alpha-uranium disilicide by DFT-PBE → largest atomic moment 1.66 μB, magnetisation 0.00 T, size of the spin polarisation at Fermi level 0.0 %, lead of parallel spins over the best other order -79.1 meV per magnetic atom
YMn3Co2 intermetallic in Cmmm by DFT-r2SCAN → largest atomic moment 3.71 μB, magnetisation 0.58 T, size of the spin polarisation at Fermi level 38 %, lead of parallel spins over the best other order -25.6 meV per magnetic atom
BaNi2F6 (barium nickel fluoride) in P-31m by r2SCAN+U (remark: the magnetic order is undecided) → largest atomic moment 1.75 μB, magnetisation 0.34 T, lead of parallel spins over the best other order 0.0 meV per magnetic atom
BaMgMnBi2 in Pnma by DFT-r2SCAN → largest atomic moment 4.28 μB, magnetisation 0.00 T, lead of parallel spins over the best other order -174 meV per magnetic atom
cuprous ferrite (CuFeO2) in I-42d by r2SCAN+U → largest atomic moment 3.65 μB, magnetisation 0.00 T, lead of parallel spins over the best other order -175.5 meV per magnetic atom; vs lab value: CuFeO2 (delafosite, R-3m): ordered moment 4.4 μB (for Fe); CuFeO2 (delafossite, rhombohedral, R-3m): saturation moment per atom 1.25 μB (powder, in a saturating field, 8 K, pulsed-field magnetization)
VFeB2 (vanadium iron boride) in Pmma by DFT-r2SCAN → largest atomic moment 2.02 μB, magnetisation 0.77 T, size of the spin polarisation at Fermi level 5 %, lead of parallel spins over the best other order 18 meV per magnetic atom
hexagonal iron germanide by DFT-r2SCAN (remark: the magnetic order is undecided) → largest atomic moment 2.34 μB, magnetisation 0.00 T, size of the spin polarisation at Fermi level 0.0 %, lead of parallel spins over the best other order -1 meV per magnetic atom; vs lab value: ordered moment 1.67 μB (hexagonal, for Fe, 4.2 K); FeGe (B20, P213): saturation moment per atom 0.5 μB (bulk, field-saturated helimagnet)
SrMn2GaGe (strontium manganese gallium germanide) in I4mm by DFT-r2SCAN → largest atomic moment 3.90 μB, magnetisation 0.00 T, size of the spin polarisation at Fermi level 0.0 %, lead of parallel spins over the best other order -148 meV per magnetic atom
CuV3S6 (copper vanadium sulfide) in R3 by DFT-r2SCAN → largest atomic moment 1.33 μB, magnetisation 0.26 T, size of the spin polarisation at Fermi level 100 %, lead of parallel spins over the best other order 6 meV per magnetic atom
MnVSiO5 in Cc by r2SCAN+U → largest atomic moment 4.24 μB, magnetisation 0.82 T, lead of parallel spins over the best other order 2 meV per magnetic atom
Ba2AgRuO5 (barium silver ruthenium oxide) in P4/mmm by DFT-r2SCAN → largest atomic moment 1.44 μB, magnetisation 0.00 T, lead of parallel spins over the best other order -119 meV per magnetic atom
ThMn2AlGe in P4/nmm by DFT-r2SCAN → largest atomic moment 3.71 μB, magnetisation 0.00 T, size of the spin polarisation at Fermi level 0.0 %, lead of parallel spins over the best other order -71 meV per magnetic atom
Mn2TlAsTe in Cmcm by DFT-r2SCAN → largest atomic moment 4.01 μB, magnetisation 0.00 T, lead of parallel spins over the best other order -395 meV per magnetic atom
MnVO4 (manganese vanadium oxide) in P-1 by r2SCAN+U → largest atomic moment 3.28 μB, magnetisation 0.00 T, lead of parallel spins over the best other order -25.6 meV per magnetic atom
RbV2Se4 in Pnnm by r2SCAN+rVV10 → largest atomic moment 1.37 μB, magnetisation 0.00 T, lead of parallel spins over the best other order -65 meV per magnetic atom
WMoF6 (tungsten molybdenum fluoride) in P4/mmm by r2SCAN+U → largest atomic moment 1.74 μB, magnetisation 0.00 T, lead of parallel spins over the best other order -102 meV per magnetic atom
Gd3MgAu4 intermetallic in Im-3m by r2SCAN+rVV10 (remark: the magnetic order is undecided) → largest atomic moment 7.15 μB, magnetisation 1.47 T, size of the spin polarisation at Fermi level 1 %, lead of parallel spins over the best other order 0.0 meV per magnetic atom
iron phosphate (FePO4) in Pnma by DFT-r2SCAN → largest atomic moment 3.75 μB, magnetisation 0.00 T, lead of parallel spins over the best other order -42.7 meV per magnetic atom
K4CoMo4O15 in P-3 by r2SCAN+U → largest atomic moment 2.62 μB, magnetisation 0.00 T, lead of parallel spins over the best other order -1 meV per magnetic atom
La3In in P63/mmc by DFT-r2SCAN (remark: the magnetic order is undecided) → largest atomic moment 0.13 μB, magnetisation 0.06 T, size of the spin polarisation at Fermi level 13 %, lead of parallel spins over the best other order 2 meV per magnetic atom
GdNiSb (gadolinium nickel antimonide) in P6_3/mmc by DFT-r2SCAN → largest atomic moment 7.12 μB, magnetisation 1.29 T, size of the spin polarisation at Fermi level 40 %, lead of parallel spins over the best other order 13 meV per magnetic atom
Fe2OF4 in Amm2 by r2SCAN+U → largest atomic moment 3.98 μB, magnetisation 0.00 T, lead of parallel spins over the best other order -176 meV per magnetic atom
Fe2W2O9 (iron tungsten oxide) in I4/m by r2SCAN+U → largest atomic moment 3.70 μB, magnetisation 0.00 T, lead of parallel spins over the best other order -186 meV per magnetic atom
Sr2MnSiO6 in P2_1/m by r2SCAN+U → largest atomic moment 2.56 μB, magnetisation 0.00 T, lead of parallel spins over the best other order -2 meV per magnetic atom
manganese gallium nitride (Mn3GaN) in R-3m by DFT-PBE → largest atomic moment 1.45 μB, magnetisation 0.00 T, size of the spin polarisation at Fermi level 0.0 %, lead of parallel spins over the best other order -28 meV per magnetic atom; vs lab value: Mn3GaN (cubic, Pm-3m): ordered moment 2.34 μB (for Mn, 4.2 K)
Fe2CoP (iron cobalt phosphide) in I-4 by DFT-PBE → largest atomic moment 2.27 μB, magnetisation 1.28 T, size of the spin polarisation at Fermi level 48 %, lead of parallel spins over the best other order 66 meV per magnetic atom
BaNi3O6 (barium nickel oxide) in Cmcm by r2SCAN+U → largest atomic moment 1.66 μB, magnetisation 0.00 T, lead of parallel spins over the best other order -4 meV per magnetic atom
KCoO2 (potassium cobalt oxide) in C2/c by r2SCAN+U → largest atomic moment 2.68 μB, magnetisation 0.00 T, lead of parallel spins over the best other order -74.8 meV per magnetic atom
Fe2Ir intermetallic in I4/mmm by DFT-r2SCAN → largest atomic moment 3.13 μB, magnetisation 2.08 T, size of the spin polarisation at Fermi level 40 %, lead of parallel spins over the best other order 91 meV per magnetic atom
BaSrVO4 (barium strontium vanadium oxide) in Cc by r2SCAN+U (remark: the magnetic order is undecided) → largest atomic moment 0.70 μB, magnetisation 0.00 T, lead of parallel spins over the best other order 0.0 meV per magnetic atom
Ni9O8F2 in C2/m by r2SCAN+U → largest atomic moment 1.72 μB, magnetisation 1.13 T
LiMn3O6 (lithium manganese oxide) in Pnnm by r2SCAN+U → largest atomic moment 3.10 μB, magnetisation 1.19 T, size of the spin polarisation at Fermi level 100 %, lead of parallel spins over the best other order 15 meV per magnetic atom